* GaAlAs2 (space group P3m1), (11-20) surface, 8.0 Å film: r2SCAN+D4 IP 5.6 eV
* ordered Sn0.5Ge0.5Se (space group Pmc2_1), nanosheet, 3L: LDA (remark: doubtful) IP 5.0 eV
* LiMnPO4 (space group I-4), (100) surface, 4.8 Å film: LDA IP 4.8 eV
* WSSe (space group P-3m1), sheet, 3 layers: r²SCAN (remark: doubtful) IP 5.3 eV
* wurtzite HgTe (space group P63mc), (11-20) surface, 6.9 Å film: GGA-PBEsol IP 5.2 eV; vs experimental value: HgTe (F-43m): ionisation energy 5.5 eV (photoelectric threshold)
* rhombohedral LAO (space group R-3c), (11-20)-oriented surface, 8.0 Å thick film: PBE0 IP 7.6 eV
* wolframite-type magnesium tungstate (space group P2/c), (001)-oriented surface, 5.0 Å thick film: GGA-PBEsol IP 7.6 eV
* As2GaIn2Sb (space group Cm), (010)-oriented surface, 6.4 Å thick film: GGA-PBEsol IP 4.8 eV
* insoluble anhydrite (calcium sulfate), (100)-oriented surface, 10.5 Å thick film: PBEsol0 IP 9.1 eV
* Cd2SeTe (space group P3m1), (11-20) surface, 6.7 Å film: HSE06@PBE IP 6.1 eV
* Cu2GaBS4 (space group I-4), (100) surface, 12.7 Å film: PBE+D3(BJ) IP 5.4 eV
* Si (silicon) (space group C2/m), (001)-oriented surface, 7.9 Å slab, dangling bonds saturated with H: GGA-PBE IP 4.9 eV
* Ag2HgSiTe4 (space group I-42m), (100)-oriented surface, 15.5 Å thick film: LDA IP 5.6 eV
* 1T-hafnium disulfide, nanosheet, 2L: r2SCAN+D3(BJ) IP 6.7 eV
* Ga2TeSe, neutral Se-on-Te antisite in a sheet, 36-atom cell: GGA-PBEsol (remark: doubtful) IP 5.6 eV
* 3R-MoSSe (space group R3m), sheet, 2 layers: LDA (remark: doubtful) IP 4.7 eV
* HfZrO4 (space group P21), (001) surface, 15.9 Å film: HSE06@PBE IP 5.6 eV
* B2 potassium chloride (space group Pm-3m), (110)-oriented surface, 7.9 Å thick film: r2SCAN+D4 IP 5.8 eV; vs experimental value: KCl (Fm-3m): ionisation energy 8.72 eV (photoelectric threshold)
* cesium yttrium mercury selenide CsYHgSe3 (space group Cmcm), (110)-oriented surface, 8.1 Å thick film: HSE06@PBE IP 5.8 eV
* CdCl2 (space group R-3m), sheet, 4 layers: LDA IP 8.0 eV
* Sb2Se3 (antimony triselenide) (space group Pnma), nanosheet, 2L: HSEsol IP 5.4 eV; vs experimental value: Sb2Se3 (orthorhombic, Pbnm setting, Pnma): ionisation energy 5.13 eV ((100) face, XPS valence band edge and secondary electron cut-off)
* BiGeSbTe4 (space group R3m), nanosheet, 2L: LDA IP 4.8 eV
* MgSn5O6 (space group Pmm2), sheet, 1 layer: rVV10 (remark: doubtful: it relaxed to a cell whose proportions differ from the given one's by over 8%) IP 5.5 eV
* In3NP2 (space group P3m1), (11-20)-oriented surface, 5.9 Å thick film: GGA-PBEsol IP 5.1 eV